First-principles data

Formula & Space group & Case & Theory & Remark & Result & lab value \\
\hline
LaMn$_6$Ge$_6$ & Cmmm & - & DFT (r2SCAN) & - & bulk modulus 72 GPa & - \\
LiSm$_2$GaO & P4/mmm & - & hybrid DFT (HSE06) & 4f levels left out & calculated band gap 0.00 eV & - \\
scheelite-type PbWO4 & I41/a & (101) surface & r2SCAN+rVV10 & - & surface energy 0.49 J/m2 & - \\
Ca6PbO8 & Fm-3m & - & DFT (r2SCAN) & - & lattice thermal conductivity along a at 300 K by the Boltzmann equation in r2SCAN 7.67 W/(m K); lattice thermal conductivity along b at 300 K by the Boltzmann equation in r2SCAN 7.67 W/(m K); lattice thermal conductivity along c at 300 K by the Boltzmann equation in r2SCAN 7.67 W/(m K); free path beyond which half of the heat is carried at 300 K by the Boltzmann equation in r2SCAN 61.3 nm; mean lattice thermal conductivity with one isotope of each element at 300 K by the Boltzmann equation in r2SCAN 7.73 W/(m K); share of the heat-carrying phonons' scattering that is by four-phonon collisions at 300 K by the Boltzmann equation in r2SCAN 4.6 % & - \\
BiScS$_3$ & Pnma & temperature: 600, bands: hse06, carriers: holes, doping: 19 & r2SCAN's bands fitted to HSE06's (with spin-orbit coupling) & - & band gap of the bands used, in HSE06 with spin-orbit coupling 1.80 eV & - \\
Na$_5$CuI$_4$ & I4/mmm & - & r2SCAN+rVV10 & - & energy of formation -1.00 eV/atom & - \\
tetragonal SnO & - & - & r2SCAN0 & - & calculated band gap 1.41 eV & band gap = 0.7 eV \\
CuAl$_3$As$_2$Se$_2$ & P$\bar{4}$m2 & temperature: 300, grain: 20 & Boltzmann equation in PET-MAD, on a structure that the potential relaxed and DFT didn't & - & share of the lattice thermal conductivity that is tunnelling between modes at 300 K by the Boltzmann equation in a learned potential 0.96 %; share of the heat-carrying phonons' scattering that is by four-phonon collisions at 300 K by the Boltzmann equation in a learned potential 14.6 %; free path beyond which half of the heat is carried at 300 K by the Boltzmann equation in a learned potential 88.9 nm; lattice thermal conductivity along a at 300 K by the Boltzmann equation in a learned potential 12.14 W/(m K); lattice thermal conductivity along b at 300 K by the Boltzmann equation in a learned potential 12.14 W/(m K); lattice thermal conductivity along c at 300 K by the Boltzmann equation in a learned potential 6.19 W/(m K) & - \\
Y5Sn3 & P63/mcm & - & DFT (r2SCAN) & - & volume 28.6 Å³/atom & volume = 28.03 Å³/atom (diffraction) \\
Ho$_2$MgSn$_2$ & P4/mbm & - & r2SCAN+rVV10 & - & width of the hyperbolic range of photon energy 0.00 eV; chroma C* 3; lightness L* 76; redness a* 0.00; yellowness b* 3; least plasma energy over polarisations 2.59 eV & - \\
Co$_7$Pd$_6$ & R$\bar{3}$m & - & r2SCAN+DMFT at 600 K with a fixed double counting & - & resistivity's change with a tenth of the assumed scattering rate 10 %; paramagnet's electronic thermal conductivity at 600 K by DMFT 18.4 W/(m K) & - \\
CdIn$_4$Sb$_4$S & R3m & - & HSE06+D3 & - & calculated band gap 0.42 eV & - \\
Cs$_3$LuI$_6$(20$\bar{1}$) & C2 & - & r2SCAN+rVV10 & perhaps lowered by a distortion & surface energy 0.16 J/m2 & - \\
NiGeSb & Pbca & - & r2SCAN+rVV10 & - & volume 17.6 Å³/atom & - \\
Sc$_4$Zn(001) & C2/m & - & DFT (PBEsol) & - & surface energy 1.33 J/m2 & - \\
sudburyite (PdSb) & P6$_3$/mmc & - & isotropic Eliashberg theory in r2SCAN & - & superconducting temperature by isotropic Eliashberg theory in r2SCAN 1.0 K & superconducting temperature = 1.5 K (B8_1) \\
Cs2SnSe3 & C2/m & - & hybrid DFT (HSE06) & - & net moment 0.00 μB/atom & - \\
LaHg$_2$ & P6/mmm & - & r2SCAN+D4 & - & volume 26.1 Å³/atom & volume = 25.83 Å³/atom (diffraction) \\
MgCd$_2$Te$_3$ & Imm2 & - & hybrid DFT (HSE06) & - & calculated least direct gap 2.12 eV & - \\
SrZn$_2$As$_2$(10$\bar{1}$2) & P$\bar{3}$m1 & - & DFT (r2SCAN) & - & surface energy 0.62 J/m2 & - \\
α-GaGeTe & - & - & DFT (r2SCAN) & - & calculated least direct gap 0.61 eV & - \\
Nb4Fe4Si7 & I4/mmm & (301) surface & DFT (r2SCAN) & - & surface energy 2.28 J/m2 & - \\
Sr$_8$Sb$_4$OF$_2$ & I4/mmm & wavelength: 193 & HSE06 with independent particles & - & absorption coefficient at 193 nm on HSE06's bands 97.06 per μm; electronic permittivity by independent particles on HSE06's bands 7.24 & - \\
Cu$_2$GaAlTe$_4$ & I$\bar{4}$ & temperature: 300, mass of: Cu, mass: 107.9 & Boltzmann equation in r2SCAN, with Cu's mass set to 107.9 & - & mean lattice thermal conductivity at 300 K by the Boltzmann equation in r2SCAN, with one element's mass changed 6.31 W/(m K); lattice thermal conductivity in its best direction at 300 K by the Boltzmann equation in r2SCAN, with one element's mass changed 6.44 W/(m K); lattice thermal conductivity in its worst direction at 300 K by the Boltzmann equation in r2SCAN, with one element's mass changed 6.25 W/(m K); ratio of the best direction's lattice thermal conductivity to the worst's at 300 K by the Boltzmann equation in r2SCAN, with one element's mass changed 1.03; mean lattice thermal conductivity with one isotope of each element at 300 K by the Boltzmann equation in r2SCAN, with one element's mass changed 6.38 W/(m K); mean width of the phonons, as a share of their frequency, at 300 K by the Boltzmann equation in r2SCAN, with one element's mass changed 1.20 % & - \\
PrRe4Si2 & Cmmm & - & DFT (r2SCAN) & - & redness a* less yellowness b* 6.4 & - \\
La3AgSiS7 & P63 & - & DFT (r2SCAN) & - & bulk modulus 67 GPa & - \\
Dy$_2$Y$_2$Ir$_3$ & R$\bar{3}$m & - & DFT (r2SCAN) & - & volume 22.3 Å³/atom & - \\
NaMgBO$_3$ & C2/c & - & BSE on r2SCAN & - & linear dichroism of the O K edge 4.86 Mb; depth of the O K edge's first peak under the conduction band by the Bethe-Salpeter equation 1.7 eV & - \\
Cu$_2$BeSiTe$_4$ & I$\bar{4}$ & temperature: 300, bands: hse06, carriers: holes, doping: 19 & r2SCAN's bands fitted to HSE06's (with spin-orbit coupling) & - & band gap of the bands used, in HSE06 with spin-orbit coupling 1.18 eV & - \\
AgCr$_2$Te$_4$ & Fd$\bar{3}$m & - & DFT (r2SCAN) & - & volume 27.1 Å³/atom & volume = 26.25 Å³/atom (diffraction) \\
Ca$_2$Hf$_3$O$_8$ & C2/m & - & Boltzmann equation in r2SCAN & - & share of the lattice thermal conductivity that is tunnelling between modes at 300 K by the Boltzmann equation in r2SCAN 4.09 %; ratio of the best direction's lattice thermal conductivity to the worst's at 300 K by the Boltzmann equation in r2SCAN 1.73; lattice thermal conductivity in r2SCAN at 300 K in the worst direction 5.20 W/(m K); mean width of the phonons, as a share of their frequency, at 300 K by the Boltzmann equation in r2SCAN 1.82 %; mean lattice thermal conductivity at 300 K by the Boltzmann equation in r2SCAN 7.14 W/(m K) & - \\
rhombohedral PbNb$_2$O$_6$ & R3m & - & r2SCAN+rVV10 & - & volume 13.4 Å³/atom & volume = 13.62 Å³/atom (diffraction) \\